La-123 (La-123) was studied in r2SCAN, where its volume equals 13.8 Å³ per atom. Within r²SCAN+rVV10, Al2SnSe4 (Cccm) is found to have a net spin moment of 0.00 μB per atom. ZnBeSe2 (Pmc21) was studied in HSE06, where its theoretical smallest direct band-gap energy E_g,dir equals 3.47 eV and its theoretical band gap with SOC equals 3.37 eV. Within r²SCANh, Mg2Zn9GaSe12 (Pm) is found to have a net spin moment of 0.00 μB per atom. CaInN (Pmma) was studied in r2SCAN, where its net spin moment equals 0.00 μB per atom. Within r2SCAN, lanthanum beryllate (C2/c) is found to have a mass per unit volume of 6.07 g/cm³, an energy relative to competing phases of 10 meV/atom and a cohesive energy E_c of 6.66 eV/atom. In the lab, it shows a density of 6.061 g/cm³ (monoclinic, single crystal, X-ray density, X-ray diffraction). Ca2YPt2 (R-3) was studied in r2SCAN, where its G equals 24 GPa and its Young's modulus (Y) equals 64 GPa. Within HSE06, CuIn(CO3)2 (R-3) is found to have a theoretical smallest direct band-gap energy E_g,dir of 2.63 eV, a theoretical band gap with SOC of 2.59 eV, a mass per unit volume of 4.61 g/cm³ and an energy relative to competing phases of -3 meV/atom. BaLaPt4 (F-43m) was studied in r2SCAN, where its mass per unit volume equals 14.25 g/cm³, its cohesive energy E_c equals 5.76 eV/atom and its N(E_F) equals 0.745 per eV per atom. A (01-12) slab of Ti2Al2N (P-3m1) was studied in PBEsol, where its work function φ equals 3.92 eV. ordered CdTe0.75Se0.25 (Pmm2) was studied in r²SCANh, where its theoretical smallest direct band-gap energy E_g,dir equals 1.48 eV and its mass per unit volume equals 5.67 g/cm³. LaAlB4 (Pbam) was studied in r2SCAN, where its volume equals 11.3 Å³ per atom. GaNb7O12 (P1) was studied in r2SCAN, where its compression modulus equals 222 GPa. Within r2SCAN, Pt4Cu4Al (I4/mmm) is found to have a mass per unit volume of 14.42 g/cm³, an energy relative to competing phases of 120 meV/atom, a cohesive energy E_c of 4.97 eV/atom and a N(E_F) of 0.41 per eV per atom. Ba2La5As4S3 (I4/mmm) (compare: mixture) was studied in PBEsol against the same mixture relaxed again, where its ΔE vs. competing-phase mixture (PBEsol) equals 36 meV/atom. Tl2Cr3O12 (C2/c) was studied in r²SCAN+U, where its G equals 24 GPa and its Young's modulus (Y) equals 64 GPa. A neutral missing N atom in In2AlN3 (Cmc21) was studied in r²SCAN+rVV10, where its ΔM_tot per vacancy equals 0.00 μ_B. Within r²SCAN+U+rVV10, CuSi2O5 (P-1) is found to have a formation energy of -2.46 eV/atom. Within r2SCAN, Co2Ni2N (Pmma) is found to have a G of 81 GPa and a Young's modulus (Y) of 215 GPa. Mg6CdMnGa8Al8O32 (P1) was studied in r2SCAN, where its volume equals 9.8 Å³ per atom. Within HSEsol, EuBi11O11(SO3)6F (P1) is found to have a volume of 14.0 Å³ per atom. Cu6Te2Se (P-3m1) was studied in r2SCAN, where its mass per unit volume equals 7.09 g/cm³, its energy relative to competing phases equals 41 meV/atom, its cohesive energy E_c equals 3.44 eV/atom and its N(E_F) equals 0.12 per eV per atom. Within r2SCAN, ScCu2Ga (P4/mmm) is found to have a volume of 15.1 Å³ per atom. Measurements on ScCu2Ga (Fm-3m) find a volume of 14.59 Å³/atom (diffraction). Os2B3 (P63/mmc) was studied in r2SCAN, where its volume equals 9.6 Å³ per atom.